First-principles data

Q: What does PET-OMAD-S (machine-learned potential) give for Co<sub>2</sub>RuSi<sub>3</sub> (space group P4/mmm) (remark: without LO-TO splitting)?
A: The highest Γ-point phonon frequency is 447 cm-1.

Task: estimate the optPBE-vdW result for LiPRuTi (space group F-43m) (remark: without LO-TO splitting).
Answer: highest Γ-point phonon frequency 438 cm-1

As measured, Ir3Ti (Pm-3m) at ambient pressure has a volume of 14.21 Å³/atom (diffraction).
Q: What does PBEsol give for L12 Ir<sub>3</sub>Ti (space group Pm-3m) (pressurized to 5 GPa)?
A: The atomic volume is 14 Å3/atom.

As measured, C2CuN2S2 (P-1) has an ordered moment of 0.3 μB (triclinic chain structure, for Cu, 1.4 K, powder neutron diffraction).
Q: What does LDA+U give for C<sub>2</sub>CuN<sub>2</sub>S<sub>2</sub> (space group P-1)?
A: The highest spin moment of any atom is 0.399 Bohr magnetons.

Task: estimate the r2SCAN result for Hg<sub>2</sub>MgS<sub>3</sub> (space group Immm) (remark: without LO-TO splitting).
Answer: highest Γ-point phonon frequency 255 cm-1

Q: What does r2SCAN give for Y6Sb3Te2Se (space group C2/m)?
A: The near-Fermi-level density of states (DOS, window half-width ≈ 0.4 eV) is 0.382 states/eV per atom.

Task: estimate the BEEF-vdW result for GeSn (space group P-3m1) (biaxially strained by +0.8% in the (0001) plane).
Answer: atomic volume 31 Å3/atom

Task: estimate the PBEsol result for RbBaP (space group P63/mmc) (remark: doubtful).
Answer: average high-frequency dielectric constant 8.599 and directionally averaged long-wavelength refractive index 2.932

Q: What does r2SCAN give for Sr3GaO (space group Pm-3m)?
A: The near-Fermi-level density of states (DOS, window half-width ≈ 0.2 eV) is 0.893 states/eV per atom, the Drude ħω_p (rms average over x, y and z) is 2.978 eV and the direction-averaged ρλ is 21.75 10⁻¹⁶ Ω m².

Task: estimate the OFR2 result for BGaTi (space group P-6m2).
Answer: atomic volume 12 Å3/atom

Task: estimate the r2SCAN result for Ga<sub>2</sub>Se<sub>4</sub>Zn (space group P-42m).
Answer: ΔE<sub>f</sub> -0.8 eV per atom

Task: estimate the GAM result for AgIn<sub>3</sub>Sb<sub>2</sub>Te<sub>2</sub> (space group P-4m2).
Answer: ΔE<sub>f</sub> -0.1 eV per atom

Q: What does PBEsol give for CaCo<sub>2</sub>O<sub>6</sub> (space group P-31m)?
A: The mass density is 4.217 g/cc, the ⟨d<sub>NN</sub>⟩ is 1.877 Å, the unit cell dimension a is 4.813 Å, the lattice constant c is 4.984 Å and the average distance from the Co site to its 6 nearest neighbors is 1.819 Å.

Q: What does DD-r2SCANH give for AsBrS (space group P-1) (pressurized to 4 GPa)?
A: The calculated direct gap E<sub>g</sub>,dir is 1.822 eV.

Q: What does HSE06 give for O<sub>12</sub>V<sub>6</sub>W (space group R-3)?
A: The ΔE<sub>f</sub> is -2.6 eV per atom.

Q: What does GAM give for As<sub>2</sub>In<sub>5</sub>NP<sub>2</sub> (space group R3m) (pressurized to 4 GPa)?
A: The lowest zone-center optical phonon frequency (negative if imaginary) is 34.42 cm-1.